Simulation summary

Crystal; Symmetry; System; Functional; Remark; Calculated band gap [eV]; expt.
Be1 N2 Ti1; P-3m1, trigonal; -; HSE06; -; 3.52; -
Ca2 Cu1 Si1; Amm2, orthorhombic; -; r²SCAN; -; 0.00; -
Al1 C3 N3; Fm-3m, cubic; -; HSE06; -; 6.82; -
Bi2 K2 La2 O1; I4/mmm, tetragonal; -; HSE06; -; 0.00; -
BaGa₂O₄ (barium gallate); P2₁, monoclinic; -; r²SCAN; -; 3.87; -
Ag₂SeO₄ (silver selenate); Fd-3m, cubic; -; HSE06; -; 1.99; -
dolomite-type MgSn(BO₃)₂; -; -; HSE06; -; 5.84; -
TiWB4; Immm; -; r²SCAN; -; 0.00; -
Bi1 Br6 Cs2 Na1; Fm-3m, cubic; -; HSE06; -; 3.87; -
H1 K3 Mo1 O5; Cc, monoclinic; -; r²SCAN; -; 3.70; -
D024 ZrPd₃; -; -; r²SCAN; -; 0.00; -
As1 Ca3 Sb1; Pnma, orthorhombic; -; HSE06; -; 1.27; -
CaTeO3; R-3; -; HSE06+D3; -; 4.65; -
ordered In₀.₅Al₀.₅F₂; C2/c, monoclinic; -; r2SCAN+rVV10; -; 2.65; -
NaGaO₂ (sodium gallate); R-3m, rhombohedral; -; HSE06; -; 5.03; -
Ca3 Cd1 Ni8; R-3m, rhombohedral; -; r²SCAN; -; 0.00; -
Au2 K2 Te4 Zr1; C2, monoclinic; -; HSE06; -; 1.61; -
Ba1 I4 Sn1; C2/m, monoclinic; -; HSE06; -; 2.85; -
SrGa₂ (strontium digallide); Imma, orthorhombic; -; PBEsol; -; 0.00; -
M'-type dysprosium tantalate; -; -; HSE06; 4f levels left out; 5.69; -
H₂O (water); Pn-3m, cubic; -; HSE06; -; 8.10; H2O (ice, P63/mmc): optical gap = 7.4 eV (ultraviolet absorption edge)
Ge1 O8 P2 Th1; Pc, monoclinic; ISPIN = 1; r²SCAN; -; 4.54; -
Mg1 O3 Po1; Pnma, orthorhombic; -; G0W0 with spin-orbit coupling; -; 3.93; -
ordered NaBr₀.₂Cl₀.₈; I4/mmm, tetragonal; -; DD-RSH-CAM with spin-orbit coupling; -; 8.16; -
As2 Ge2 S1; Cc, monoclinic; -; HSE06; -; 1.51; -
Cl4 Li2 Mg1; Cmmm, orthorhombic; -; DD-RSH-CAM; -; 9.34; -
B2 Ba1 Cu1 O5; C2, monoclinic; -; r²SCAN; -; 1.59; -
O4 Sb1 Ta1; C2/c, monoclinic; -; HSE06; -; 3.44; O4 Sb1 Ta1 (Pna21): band gap = 3.7 eV (powder, diffuse reflectance)
ordered Sr₀.₂₅Ca₀.₇₅O; Cmmm, orthorhombic; -; HSE06; -; 5.06; -
Pb2HfO6; Pbcn; -; HSE06+D3; -; 2.48; -
As3 Ce2 Na2 Rh1; P6₃/mmc, hexagonal; -; HSE06; -; 0.76; -
Ba2Rh3Ga; R-3m; -; r²SCAN; -; 0.00; -